Benchmark for CeS2 (Pnma)

Volume. Calculations give 22.51 Å³/atom with r2SCAN. In the lab it is 22.42 Å³/atom (diffraction).

Density. Calculations give 5.02 g/cm³ with r2SCAN. Measurements give 4.9 g/cm³ (orthorhombic).